First-principles data

RbCuTe3 in P2_1/c
functional: r²SCAN
volume: 36 Å³/atom

Pd15TcSe32 in P-1
functional: r²SCAN
volume: 21 Å³/atom

Al3PSe2S in Cm
functional: r2SCAN+rVV10
volume: 19 Å³/atom

GdBiCr2O8 in I-4m2
functional: r2SCAN+rVV10
volume: 14 Å³/atom

Y2S in P4/nmm
functional: r²SCAN
volume: 26 Å³/atom

PrCu4Ga8 in I4/mmm
functional: r²SCAN
volume: 16 Å³/atom

La3MgAl2 in P-3m1
functional: r²SCAN
volume: 29 Å³/atom

KLiMgTe2 in I-4m2
functional: r²SCAN
volume: 31 Å³/atom

Lu7InW8O32 in C2
functional: r2SCAN+U
volume: 12 Å³/atom

ScCu3Al2 in P-3m1
functional: r²SCAN
volume: 14 Å³/atom

Ba2CaSeO6 in Fm-3m
functional: r²SCAN
volume: 14 Å³/atom

Ag2InGaTe2Se2 in C2
functional: r2SCAN+rVV10
volume: 29 Å³/atom

ScGa2 in P6/mmm
functional: r²SCAN
volume: 17 Å³/atom
experiment: ScGa2 (Imma): volume = 18.06 Å³/atom (diffraction)

Sr2Pd6As in Immm, spin-restricted
functional: r²SCAN
volume: 19 Å³/atom

BiGeTe3 in P-31m
functional: rev-vdW-DF2
volume: 34 Å³/atom

BiSb3S6 in P2_1/m
functional: r2SCAN+rVV10
volume: 25 Å³/atom

LaNi4Pt in Cmmm
functional: r2SCAN+rVV10
volume: 15 Å³/atom

MgZnSn2O6 in R3
functional: r²SCAN
volume: 11 Å³/atom

Ce2Ni2In in P4/mbm
functional: r²SCAN
volume: 20 Å³/atom

W7Sb(P2O7)8 in P-1
functional: r2SCAN+U
volume: 13 Å³/atom

TlGe3SbTe5 in R3m
functional: HSE
volume: 30 Å³/atom

CuSbSe in Pnma
functional: r2SCAN+rVV10
volume: 24 Å³/atom

Hf2CoAl3 in R-3m
functional: r²SCAN
volume: 16 Å³/atom

CuAuAl2O4 in P-6m2
functional: r²SCAN
volume: 11 Å³/atom

Ta2MoSeS5 in Cm
functional: r2SCAN+rVV10
volume: 19 Å³/atom

ordered GaAs0.75P0.25 in P-43m
functional: r2SCAN+rVV10
volume: 22 Å³/atom

RuSeS in P2_13
functional: r²SCAN
volume: 16 Å³/atom

MgNiO2 in I41/amd
functional: r2SCAN+U
volume: 9 Å³/atom

AlZr4N3 in P6_3/mmc
functional: r²SCAN
volume: 14 Å³/atom

AgHg2GaTe4 in I-42m
functional: HSE06+D3
volume: 31 Å³/atom

CsMn2P2 in I4/mmm
functional: r²SCAN
volume: 24 Å³/atom
experiment: volume = 23.87 Å³/atom (diffraction)

PrIO5 in C2/c
functional: r²SCAN
volume: 15 Å³/atom